First-principles data

- low-temperature covellite (CuS): rev-vdW-DF2 enthalpy of formation -0.24 eV per atom [lab value: CuS (covellite, P63/mmc): formation enthalpy -53.1 kJ/mol (298.15 K)]
- β-Sr2SiO4 (P2_1/c): Boltzmann equation in r²SCAN wave-like tunneling fraction of the lattice thermal conductivity at 300 K from the Boltzmann transport equation with r2SCAN 23.87 %, highest-to-lowest directional ratio of lattice thermal conductivity κl at 300 K obtained by solving the BTE with r2SCAN force constants 1.54, r2SCAN BTE phonon thermal conductivity κph in the direction of poorest heat conduction at 300 K 1.48 W m⁻¹ K⁻¹, mean fractional phonon linewidth ⟨Γ/ω⟩ at T = 300 K from r²SCAN 3.2 %, BTE-calculated mean phonon thermal conductivity κph at 300 K using the r²SCAN functional 1.81 W m⁻¹ K⁻¹
- Sr3Ga2As4 (C2/c), temperature: 600, carriers: holes, doping: 19: phonons at Γ and the response to a field (r²SCAN+rVV10) εs (AMSET input) 17.0, effective PO phonon energy ħω_PO 22 meV
- Ga2S3 (Imm2): HSE06 enthalpy of formation -0.78 eV per atom [lab value: Ga2S3 (Cc): formation enthalpy -516 kJ/mol, or -1.07 eV/atom (298 K, thermochemical tables)]
- hexagonal NaPt3Ga2(11-21) surface (P6/mmm): r2SCAN E_vac − EF 4.59 eV
- stannite Cu2ZnSiTe4 (I-42m): HSE06 κ_lat (a axis, 300 K, HSE06 BTE) 7.76 W m⁻¹ K⁻¹, lattice thermal conductivity along the b axis at 300 K from the Boltzmann transport equation with HSE06 7.76 W m⁻¹ K⁻¹, phonon thermal conductivity along c at 300 K from Boltzmann transport calculations with the HSE06 hybrid functional 6.09 W m⁻¹ K⁻¹, HSE06 BTE mean free path Λ50 at 50% thermal conductivity accumulation at 300 K 131.7 nm, isotopically pure mean κL at 300 K (HSE06, BTE) 7.38 W m⁻¹ K⁻¹, proportion of heat-carrying phonon scattering due to 4-phonon interactions at 300 K (Peierls-Boltzmann equation, HSE06 hybrid functional) 15.0 %
- rhombohedral YMoF6 (R-3): r²SCANh calculated Eg 4.25 eV
- garnet-type La3Sc2Ga3O12: TASK calculated offset of the lowest direct gap above the band gap from the TASK meta-GGA 0.00 eV
- δ′-NbN (P6_3/mmc): r2SCAN vF (rms) 4.76 10⁵ m/s, a-axis plasma frequency 2.92 eV, plasma frequency along the b axis 2.92 eV, plasma energy along the c direction 3.42 eV
- hexagonal Ni6Si2B (P-62m), gap: HSE06, wavelength: 193, period: 100, width: 30, height: 150: Meep, on PBEsol WGP ER (λ = 193 nm) 24.6 dB, pass-axis transmittance of the wire grid at 193 nm 31 %
- orthorhombic ScPt2Si(112) surface (Cmcm): r2SCAN surface energy σ 1.66 J/m²
- monoclinic SbAsTe3 (C2/m): Boltzmann equation in r²SCAN+rVV10 wave-like tunneling fraction of the lattice thermal conductivity at 300 K from the Boltzmann transport equation with r2SCAN 12.00 %, highest-to-lowest directional ratio of lattice thermal conductivity κl at 300 K obtained by solving the BTE with r2SCAN force constants 2.89, r2SCAN BTE phonon thermal conductivity κph in the direction of poorest heat conduction at 300 K 0.62 W m⁻¹ K⁻¹, average phonon broadening relative to mode frequency at 300 K from the BTE with the r2SCAN functional 3.60 %, BTE-calculated mean phonon thermal conductivity κph at 300 K using the r²SCAN functional 1.17 W m⁻¹ K⁻¹
- orthorhombic NiRhGe(013) surface (Pnma), treated as non-magnetic: r²SCAN+rVV10 E_vac − EF 4.89 eV
- tetragonal NbAu(102) surface (P4/nmm): r2SCAN surface energy σ 1.89 J/m²
- monoclinic Cd2Ge2As3P (C2): r²SCAN+rVV10 magnetic moment 0.00 Bohr magnetons per atom
- tetragonal Cu2HgO4 (I4_1/a), gap: HSE06: Meep, on r²SCAN with the gap of HSE06 reticle-induced offset in best focus between two pitches 8.6 nm, dense-line contrast of the mask 95.5 %
- Fe2TiSi (Fm-3m), (331) surface, no spin: r2SCAN surface energy σ 3.34 J/m²
- tetragonal MgMn5O8 (I-4m2): Boltzmann equation in the hybrid HSE06 HSE06 BTE fraction of phonon thermal conductivity arising from intermode tunneling at 300 K 4.07 %, HSE06 average phonon linewidth-to-frequency ratio at 300 K 1.5 %
- cubic Au3HfTe4 (P-43m): r2SCAN ρ 8.76 g/cc, energy relative to the most stable decomposition products 37 meV/atom, cohesive energy Ec 3.60 eV per atom, DOS(EF) 0.54 per eV per atom
- orthorhombic SrCdSnSe4 (Ama2): r²SCAN+rVV10 lattice thermal conductivity along the most conductive direction at 300 K (BTE, r2SCAN) 1.25 W m⁻¹ K⁻¹
- ε-Ag3Sn(010) surface: r2SCAN E_vac − EF 4.26 eV
- MgB4 (Pnma), (101) surface: r²SCAN+rVV10 surface energy σ 2.29 J/m²
- monoclinic Pb2YSbO6 (C2/c): r²SCAN+rVV10 volume per atom 14.3 A^3/atom [lab value: volume 14.33 Å³/atom (300 K, diffraction)]
- SrMn2F6 (P-31m): HSE06 with independent particles, at long wavelengths zero-frequency IPA birefringence from the HSE06 band structure 0.012, long-wavelength refractive index (HSE06-IPA) 1.43
- hexagonal KNi2In9 (P6/mmm): PBEsol magnetic moment 0.00 Bohr magnetons per atom
- rhombohedral ordered Hf0.5Ti0.5N (R-3m): the Boltzmann equation for a metal (r²SCAN, scaled by Ziman's formula, with PBEsol's spin-orbit correction) phonon contribution to the resistivity at 77 K from Ziman's formula with the r2SCAN functional and any spin-orbit coupling (SOC) correction 2.37 μΩ·cm
- orthorhombic La2Pt4Ga3(041) surface (Cmce): r2SCAN E_vac − EF 3.51 eV
- rhombohedral Sc2Cu17(11-20) surface (R-3m): r2SCAN surface energy σ 1.52 J/m²
- NiRhTeO6 (P42nm): r2SCAN ρ 6.69 g/cc, energy relative to the most stable decomposition products 6 meV/atom, cohesive energy Ec 4.33 eV per atom
- tetragonal TlNb4O5F (P4/mmm): r2SCAN vF (rms) 4.32 10⁵ m/s
- RaMn2As2 (I4/mmm): Boltzmann equation in r²SCAN (remark: without scattering by spins) highest-to-lowest directional ratio of lattice thermal conductivity κl at 300 K obtained by solving the BTE with r2SCAN force constants 1.64, r2SCAN BTE phonon thermal conductivity κph in the direction of poorest heat conduction at 300 K 2.60 W m⁻¹ K⁻¹, average κL (r2SCAN, 300 K) 3.72 W m⁻¹ K⁻¹
- hexagonal SrZn5 (P6/mmm): r2SCAN r2SCAN square-wire resistivity ρ (w = 8 nm, T = 300 K, any SOC correction included) 18.7 μΩ·cm, Drude transport lifetime τtr at T = 300 K 8.8 fs, phonon contribution to the resistivity at 77 K from Ziman's formula with the r2SCAN functional and any spin-orbit coupling (SOC) correction 2.89 μΩ·cm, r2SCAN plasma frequency 6.05 eV, relative increase in electron-phonon resistivity with temperature at 300 K in r²SCAN (spin-orbit correction included, if any) 0.349 % per K, maximum-to-minimum directional resistivity ratio from r2SCAN with any spin-orbit coupling correction 1.62